formula; symmetry; functional; remark; result; lab value
tetragonal CdNi2Pt3; P4/mmm, tetragonal; vdW-DF-C09; -; theoretical Eg 0.0 eV; -
CsCl-type FeV; -; BLYP; doubtful; average volume per atom 13 A^3/atom; volume = 12.32 Å³/atom (diffraction)